B2 LuRh: theory against experiment

Volume. Calculations give 18.98 Å³/atom with DFT-PBE, 18.26 Å³/atom with r²SCAN+rVV10 and 18.51 Å³/atom with DFT (r2SCAN). Measurements give 18.50 Å³/atom (diffraction) and 18.53 Å³/atom (diffraction).